Simulation summary

Formula  Symmetry  Case  Functional  V/N [Å^3/atom]  expt.
In2Ga3Al3N8  Pm  +1% biaxial strain in the (100) plane  GGA-PBEsol  12.1  -
elpasolite cesium sodium indium chloride  -  biaxially strained by -1.6% in the (001) plane  GGA-PBEsol  28.2  -
intermetallic Au3La  P4/mmm  -  GGA-PBE  22.9  -
chalcopyrite BeSiAs2  I-42d  -  GGA-PBEsol  18.8  -
barium calcium tin oxide BaCaSn2O6  P4mm  -  vdW-DF-cx  14.0  -
copper cobalt telluride CuCo2Te4  Fd-3m  -  MACE-MPA-0 (machine-learned potential)  22.2  -
iridium tungsten oxide IrWO5  Amm2  biaxially strained by +0.8% in the (001) plane  r2SCAN meta-GGA  13.3  -
silicon dioxide (SiO2)  C2/c  biaxially strained by -1.6% in the (010) plane  Tersoff (force field)  15.6  unstrained SiO2 (C2/c): volume = 17.22 Å³/atom (diffraction)